Task: estimate the SCAN result for cubic zirconium(III) nitride.
Answer: density of states within about 0.2 eV of the Fermi level 0.318 states/eV per atom and mean Fermi velocity 10.62 10⁵ m/s

Task: estimate the PBE result for cubic tantalum(IV) carbide (remark: without LO-TO splitting).
Answer: top optical phonon 545 cm⁻¹

Task: estimate the MACE-MPA-0 (machine-learned potential) result for AgCoOS (R3m).
Answer: lowest optical phonon at the zone centre (negative if imaginary) 47.19 cm⁻¹

Task: estimate the PET-MAD-S 1.6 (machine-learned potential) result for SiGe (Ama2) (+1.6% uniaxial strain along [100], other dimensions held) (remark: without LO-TO splitting).
Answer: top optical phonon 461 cm⁻¹
Measurements on Si0.5Ge0.5 (diamond-type random alloy, Fd-3m) find a highest zone-centre phonon of 490 cm⁻¹ (film, 300 K, Raman scattering).

Q: What does PBE give for Ge5Si (Imm2, No. 44) (remark: doubtful: the gap is so narrow that the bands may be crossed or inverted)?
A: The computed band gap is 0.14 eV.

Task: estimate the PBE result for In2Ga3Sb5 (R3m, No. 160) (+2% biaxial strain in the (0001) plane, other dimensions held).
Answer: energy relative to the unstrained cell 7.203 meV/atom and mean in-plane stress, positive in tension 1.771 GPa

Task: estimate the PBE result for GaB2As3 (Imm2, No. 44) (+0.5% biaxial strain in the (001) plane).
Answer: lowest optical phonon at the zone centre (negative if imaginary) 97.84 cm⁻¹

Q: What does LDA give for MgPbO2 (Amm2) (remark: doubtful: it includes the strain energy of another functional's geometry)?
A: The energy of formation is -1.80 eV per atom.

Q: What does PBE give for MgZnSi2N4 (P21, No. 4) (remark: doubtful)?
A: The hole mass (harmonic mean over directions) is 1.299 m_e.

Q: What does LDA give for PdNiSi2 (Pmn21, No. 31)?
A: The volume is 13.0 Å³ per atom.

Q: What does PBE give for AgIn (P-6m2, No. 187)?
A: The density of states within about 0.2 eV of the Fermi level is 0.311 states/eV per atom and the mean Fermi velocity is 11.39 10⁵ m/s.

Task: estimate the PBEsol result for GaAlNSb (R3m, No. 160).
Answer: density of states within about 0.2 eV of the Fermi level 0.373 states/eV per atom and mean Fermi velocity 5.577 10⁵ m/s

Q: What does PBEsol give for Nb2Se5 (I4/mmm, No. 139) (at 2 GPa)?
A: The change in volume is -4.641 %.

Task: estimate the PBE result for titanium orthosilicate (TiSiO4) (P-421m, No. 113).
Answer: volume 9.3 Å³ per atom

Task: estimate the r²SCAN+rVV10 result for tetragonal tin(II) oxide.
Answer: computed band gap 0.23 eV
In the lab, it shows a band gap of 0.7 eV.

Task: estimate the SevenNet-l3i5 (machine-learned potential) result for β-Li2TiO3 (C2/c).
Answer: energy of formation -2.64 eV per atom
When it is measured, the formation enthalpy is -1671 kJ/mol, or -2.886 eV/atom (298.15 K, National Bureau of Standards selected value).

Task: estimate the PBE result for NaCo5O3F5 (Cm, No. 8) (-3% uniaxial strain along [010]) (remark: not the ground state).
Answer: largest spin moment on one atom 2.478 μB, energy relative to the unstrained cell 2.961 meV/atom and uniaxial stress, positive in tension -2.453 GPa

Task: estimate the r²SCANh result for WMoSe4 (P-6m2, No. 187) (+2.4% biaxial strain in the (0001) plane, other dimensions held).
Answer: computed band gap 1.24 eV
In the lab, Mo0.5W0.5Se2 (monolayer, P63/mmc) shows an optical gap of 1.57 eV (monolayer, 300 K, photoluminescence).

Q: What does r2SCAN give for RhCo2Ag (P3m1)?
A: The net moment is 1.08 μB per atom.

Q: What does PBE give for Cr2MoN3 (P-62m, No. 189) (P-62m order with 42% unlike pairs) (remark: doubtful)?
A: The energy of formation is -0.43 eV per atom.

Task: estimate the PBE result for Li3Te4TaO12 (P1).
Answer: hole mass (harmonic mean over directions) 2.622 m_e

Task: estimate the rev-vdW-DF2 result for boron nitride (BN) (P-6m2, No. 187) (+0.75% shear strain between [1-100] and [0001]) (remark: doubtful: differences from other cells or methods may come from unequal k-meshes, smearings or other settings).
Answer: lowest optical phonon at the zone centre (negative if imaginary) 49.83 cm⁻¹

Task: estimate the PBE result for Al3PAs2 (I-4m2, No. 119).
Answer: energy of formation -0.53 eV per atom

Task: estimate the GW (G0W0 from PBE) result for yttrium orthoniobate (YNbO4) (P-4m2, No. 115).
Answer: computed band gap 2.76 eV
Experiment gives YNbO4 (C2/c) an optical gap of 4.3 eV (luminescence excitation spectrum).

Task: estimate the PBEsol result for CuSe (P42/mmc).
Answer: lowest optical phonon at the zone centre (negative if imaginary) 110.8 cm⁻¹

Q: What does rVV10 give for TaReS4 (P-6m2, No. 187) (at 1 GPa)?
A: The density of states within about 0.2 eV of the Fermi level is 0.742 states/eV per atom.

Task: estimate the PBEsol result for Ga5AlP6 (C222, No. 21) (-1.2% biaxial strain in the (001) plane).
Answer: static permittivity 12.1

Task: estimate the PBEsol0 result for rock-salt silver monochloride (+3.38% shear strain between [110] and [001]).
Answer: computed smallest direct gap 4.636 eV
Experiment gives unstrained AgCl (Fm-3m) a smallest direct gap of 5.1 eV (roughly, at an unstated temperature, from the absorption edge).

Q: What does LDA give for ScGe2SbTe5 (P3m1, No. 156) (-3% biaxial strain in the (0001) plane, other dimensions held)?
A: The energy relative to the unstrained cell is 19.87 meV/atom and the mean in-plane stress, positive in tension is -4.024 GPa.

Q: What does LDA (VWN) give for alpha-lithium metaaluminate?
A: The computed smallest direct gap is 6.245 eV.

Task: estimate the GFN1-xTB (tight binding) result for TiMo2SnSe8 (C2/m, No. 12) (remark: doubtful: it relaxed to a cell whose proportions differ from the given one's by over 8%).
Answer: volume 21.3 Å³ per atom

Task: estimate the rSCAN result for Rb2PbCdCl6 (P4/mmm).
Answer: computed band gap 1.39 eV